Compound, Space group, Case, Method, Result, measured
LiLa3TiO7, P21, (001) surface, r²SCAN, surface energy γ 0.98 J/m^2, -
Na2Fe2F7, "Imma, orthorhombic", -, r²SCAN+U, atomic volume 13.0 A^3/atom, -
ferric arsenate, "C2221, orthorhombic", -, r²SCAN+U+rVV10, theoretical Eg^dir 3.23 eV, -
FePb2Sb, "C2/m, monoclinic", -, r²SCAN+rVV10, volumetric mass density 9.72 g cm⁻³; energy relative to competing phases 78 meV per atom; cohesion energy 3.43 eV per atom; density of states at the Fermi energy 0.54 per eV per atom, -
(100)-oriented orthorhombic lanthanum yttrium oxide surface, "Pnma, orthorhombic", -, r²SCAN, ionization potential (IP) 5.38 eV, -
FeNiSb, "F-43m, cubic", -, r²SCAN, E_form -0.06 eV per atom, -
Co3Pd4Be5, "P4/mmm, tetragonal", "double counting: fixed, bands: r2scan, kelvin: 600", r²SCAN+DMFT at 600 K with a fixed double counting, "percentage of magnetic-ion-derived states at the poorer edge of the DMFT gap Eg, reported as 0 if Eg is zero or set by a wide band 0.00 %", -
Sc3B, "R-3m, rhombohedral", -, r²SCAN, volumetric mass density 3.16 g cm⁻³; energy relative to competing phases 17 meV per atom; cohesion energy 4.89 eV per atom; density of states at the Fermi energy 0.65 per eV per atom, -
Cr3S4, "Fd-3m, cubic", -, r²SCAN, E_form -1.00 eV per atom, "Cr3S4 (brezinaite, C2/m): formation enthalpy -599.2 kJ/mol (298.15 K)"
CoGa2Se3, C2/m, -, r²SCAN+rVV10, atomic volume 21.5 A^3/atom, -
W2Re3C, P-6m2, -, r²SCAN, net magnetic moment μ 0.00 Bohr magnetons per atom, -
Al2GeO5, "Pmmn, orthorhombic", -, HSE06, theoretical E_gap 5.39 eV, -
VMo3N4, "P63mc, hexagonal", -, GGA-PBEsol, atomic volume 9.5 A^3/atom, -
K2Gd3YCl8, "P-1, triclinic", -, HSE06, theoretical E_gap 1.21 eV, -
CdAlGeAs3, C2, -, r²SCAN+rVV10, energy relative to competing phases 9 meV per atom; cohesion energy 3.33 eV per atom, -
Ni3Pd4Zn, "P4/mmm, tetragonal", "double counting: fixed, bands: r2scan, kelvin: 600", r²SCAN+DMFT at 600 K with a fixed double counting, "percentage of magnetic-ion-derived states at the poorer edge of the DMFT gap Eg, reported as 0 if Eg is zero or set by a wide band 0.00 %", -
CuS2, C2/m, -, derived from the RPA on formation and cohesion (on r²SCAN's orbitals), formation energy per sulfur atom in the random phase approximation -0.21 eV, -
GaReI6, "P-1, triclinic", -, r²SCAN+rVV10, atomic volume 41.1 A^3/atom, -
TlAgCd2O4, "P4/mmm, tetragonal", -, r²SCAN, net magnetic moment μ 0.00 Bohr magnetons per atom, -
Nb3Fe10Ga7, "Immm, orthorhombic", -, r²SCAN, E_form -0.08 eV per atom, -
Mg2(SO4)S, "P212121, orthorhombic", -, r²SCAN+rVV10, volumetric mass density 2.82 g cm⁻³; energy relative to competing phases 85 meV per atom; cohesion energy 4.66 eV per atom, -
Be4HgZnP4, P-4m2, -, HSE06, theoretical Eg^dir 2.04 eV, -
HfTi2O6, C2/m, -, HSE06, theoretical Eg^dir 4.89 eV, -
rubidium ferrite, "P212121, orthorhombic", -, r²SCAN+U, largest local moment 3.67 μB; magnetization 0.00 T; energetic preference for ferromagnetism over the lowest-lying alternative ordering -327 meV per magnetic atom, "RbFeO2 (Pbca): ordered moment 3.925 μB (for Fe, neutron powder diffraction)"